First-principles data

## Ti₂CS in P6₃/mmc, at 5 GPa
r²SCAN results
volume: 12.2 Å³/atom
measured: Ti2CS (P63/mmc) at ambient pressure: volume = 12.49 Å³/atom (diffraction)

## bromargyrite (AgBr), at 4 GPa
GFN1-xTB (tight binding) results
volume: 23.6 Å³/atom
measured: AgBr (Fm-3m) at ambient pressure: volume = 24.04 Å³/atom (diffraction)

## half-Heusler ScAuSn
r²SCAN results
volume: 22.6 Å³/atom
measured: volume = 22.04 Å³/atom (diffraction)

## Li₂PdO₂ in Immm, -0.75% uniaxial strain along [010]
LAK results
volume: 10.7 Å³/atom
measured: unstrained Li2PdO2 (Immm): volume = 10.41 Å³/atom (diffraction)